Computed values

We ran CHGNet 0.3.0 (machine-learned potential) on L12 TaIr3 (Pm-3m, #221) (+2.25% biaxial strain in (001), no Poisson relaxation) and found that its lowest optical phonon frequency at Γ (imaginary shown as negative) is 12.51 cm-1.
When beta-GaAlO3 (C2/m, #12) is calculated with DFT (PBE), the average electron effective mass is 0.31 m₀.
When ordered Cu3Al0.5Ga0.5 (Pmm2, #25) (under an applied pressure of 10 GPa) is calculated with DFT (PBE), the cell volume per atom is 12 A^3/atom.
When a sheet of TiReSe4 is calculated with vdW-DF2, the N(E) within ~0.2 eV of E_F is 0.392 states/eV per atom.
When BiSbSTe2 (Pm, #6) (+2.25% biaxial strain in (001), no Poisson relaxation) is calculated with DFT (PBEsol), the ΔE vs. the undeformed cell is 7.976 meV atom⁻¹ and the average in-plane stress (tensile positive) is 1.787 GPa.
When In4CN3 (Pm-3m, #221) is calculated with DFT (PBE), the cell volume per atom is 14 A^3/atom.
When LuVS4 (I41/amd, #141) (-3% [110] uniaxial strain) is calculated with RPBE, the theoretical E_g is 0.6 eV.
When La2PbS4 (I-42d, #122) ((110) in-plane biaxial strain of -0.8%) is calculated with PET-OMAD-S (machine-learned potential), the cell volume per atom is 23 A^3/atom.
We ran DFT (PBE) on Cu2TlSe2 (I4/mmm, #139) and found that its N(E) within ~0.2 eV of E_F is 0.458 states/eV per atom.
When ferric orthophosphate (Cmcm, #63) (in the ferromagnetic phase) is calculated with DFT-LDA, the cell volume per atom is 10 A^3/atom. In the lab, FePO4 (P3121) shows a volume of 13.66 Å³/atom (293 K, diffraction).
We ran r2SCAN meta-GGA on Ti2SiN (R-3m, #166) ((11-20) in-plane biaxial strain of +1.5%) and found that its unit-cell edge length c is 19.83 Å, its crystal density is 4.483 g/cm^3, its avg. NN distance r_NN is 2.244 Å, its distance from silicon to the closest atom in its first coordination shell is 2.731 Å, its longest center-to-vertex distance in the Si coordination polyhedron is 3.008 Å and its ε_zz (z normal to the (11-20) plane) is -1.343 %.
When ordered W0.75Mo0.25Si2 (Cmmm, #65) (+1% biaxial strain in (100), no Poisson relaxation) is calculated with DFT (PBE) (remark: doubtful: the average over energy may be far from the value at the Fermi level itself, and can even change the other way), the N(E) within ~0.4 eV of E_F is 0.142 states/eV per atom.
We ran GLLB-SC on orthorhombic ZnGeN2 (Pna21) (+2.4% biaxial strain in the (010) plane) and found that its average electron effective mass is 0.17 m₀.
When MgRuO3 (C2/c) is calculated with DFT (PBEsol) (remark: doubtful: it includes the strain energy of another functional's geometry), the formation enthalpy is -1.6 eV per atom.
When bismuthinite (bismuth sulphide) (at the lattice parameters of Bi2Se3) is calculated with PBE+D3(BJ), the avg. NN distance r_NN is 2.660 Å and the average first-shell bond length around the S site is 2.711 Å.
When FeCoPd (Imm2, #44) is calculated with DFT (PBE), the theoretical E_g is 0.0 eV.
When FeCoB (Pbcm, #57) (+1.5% [001] uniaxial strain) is calculated with DFT (PBE), the N(E) within ~0.4 eV of E_F is 0.847 states/eV per atom, the spin polarisation in the vicinity of the Fermi level is -38.88 %, the largest on-site spin moment is 2.051 Bohr magnetons, the ΔE vs. the undeformed cell is 1.391 meV atom⁻¹ and the uniaxial stress (+ tensile, − compressive) is 3.666 GPa.
When ordered Ba0.5Sr0.5F2 (Fd-3m, #227) is calculated with DFT (PBE), the cell volume per atom is 19 A^3/atom.
We ran r2SCAN+D3(BJ) on In3GaSe3S (P3m1) (at 4 GPa) and found that its change in cell volume is -9.475 %.
When InGaNSb (P3m1, #156) is calculated with DFT-LDA, the N(E) within ~0.2 eV of E_F is 0.215 states/eV per atom.
When In4TiAlAs5P (Cm) is calculated with DFT (PBE), the mean distance between the titanium site and the 4 closest atoms is 2.533 Å.
When rock-salt scandium monoarsenide ((001) in-plane biaxial strain of +2%) is calculated with r2SCAN meta-GGA (remark: without LO-TO splitting), the highest phonon wavenumber at q = 0 (without LO–TO splitting) is 244 cm-1.
When PbGe3 (P3m1) is calculated with DFT (PBEsol), the formation enthalpy is 0.2 eV per atom.
We ran DFT (PBEsol) on CdZn3O4 (P3m1) (remark: doubtful: it includes the strain energy of another functional's geometry) and found that its formation enthalpy is -1.3 eV per atom.
We ran MACE-MPA-0 (machine-learned potential) on ordered Sn0.1Si0.4Ge0.5 (R3m, #160) (-2.25% biaxial strain in (0001), no Poisson relaxation) and found that its ΔE vs. the undeformed cell is 12.67 meV atom⁻¹ and its average in-plane stress (tensile positive) is -4.133 GPa.
We ran r2SCAN meta-GGA on BaSrHfTiO6 (Cm) (-1% uniaxial strain along [001]) and found that its longest center-to-vertex distance in the Ba coordination polyhedron is 2.869 Å and its avg. transverse strain ε_T is 0.250 %.
We ran DFT (PBE) on ordered LiTa0.5Nb0.5O3 (R3, #146) (+1.2% [0001] uniaxial strain) and found that its theoretical smallest valence-to-conduction band gap at the same k-point is 3.543 eV.
When In3GaSe2S2 (R3m) is calculated with MACE-MPA-0+D3(BJ) (machine-learned potential), the elastic tensor component C44 is 11.00 GPa and the Voigt-Reuss-Hill Poisson ratio ν_VRH is 0.263.
When magnesium monoxide (P42/mnm, #136) is calculated with rigid-ion Morse (force field), the cell volume per atom is 13 A^3/atom. As measured, MgO (Fm-3m) has a volume of 9.35 Å³/atom (300 K, diffraction).
When ordered Hf0.5Ti0.5O2 (P4/nbm, #125) ((001) in-plane biaxial strain of -0.8%) is calculated with DFT (PBEsol) (remark: doubtful), the average electron effective mass is 1.50 m₀.
When Fe6SnGe2Si3 (P3m1, #156) (+3.6% strain along [0001], no Poisson relaxation) is calculated with DFT (PBEsol), the total magnetic moment per atom is 0.6 μB/atom.
When a sheet of Hf4SeS7 is calculated with r2SCAN meta-GGA, the ionization potential (IP) is 6.5 eV.